First-principles data

optB88-vdW run on ZnHgS2 in P3m1, trigonal, in the unit cell of CdHgS2 finished: lowest zone-center optical phonon frequency (negative if imaginary) = 43.63 1/cm
PBEsol run on GaAl7N8 in Cm finished: directionally averaged hole effective mass (harmonic mean) = 0.674 m₀
HSE06 run on TiGeO4 in Pnc2, orthorhombic, in the unit cell of SnGeO4 finished: calculated E_g^dir = 3.886 eV
PBEsol run on lonsdaleite Ge finished: average volume per atom = 22.9 Å^3/atom [experimental value: Ge (Fd-3m): volume 22.63 Å³/atom (298 K, diffraction)]
LDA run on Cd3ZnSe2Te2 in Cm, -2% uniaxial strain along [001] finished: conduction-band effective mass = 0.05 m₀
PBE run on WMo2ReS8 in P3m1, +1% biaxial strain in the (0001) plane, other dimensions held finished: electronic DOS in a window of about ±0.4 eV centered on the Fermi energy = 0.259 states/eV per atom, electron spin polarization in an energy window around E_F = 17.99 %, largest single-site spin moment (m_max) = 0.386 μB
r2SCAN run on CoFe2O4 in Fd-3m, cubic finished: largest single-site spin moment (m_max) = 4.133 μB
PW91 run on TaSbO5 in I4mm (remark: doubtful) finished: directionally averaged hole effective mass (harmonic mean) = 1.534 m₀
HSE06@PBE run on PbSi5N8 in Pm, monoclinic finished: calculated E_g^dir = 3.019 eV
PBE run on AuPO2 in R-3m, rhombohedral finished: average volume per atom = 13.4 Å^3/atom
PET-MAD-S 1.6 (machine-learned potential) run on Ca2ZrTiO6 in Fm-3m, cubic finished: average volume per atom = 12.6 Å^3/atom
rev-vdW-DF2 run on PbGeO2 in Cm, monoclinic, pressure: 1 GPa finished: first-shell Ge bond distance (max.) = 1.978 Å, volumetric strain = -3.714 %